Calculated properties

When NdCrAsO (P4/nmm) is measured, the volume is 17.49 Å³/atom (300 K, diffraction). DFT-r2SCAN predicts that NdCrAsO (P4/nmm, tetragonal) has a volume of 18.1 Å³ per atom.

DFT-r2SCAN predicts that BaZn$_2$Ge$_2$ (I4/mmm, tetragonal) has a volume of 21.6 Å³ per atom.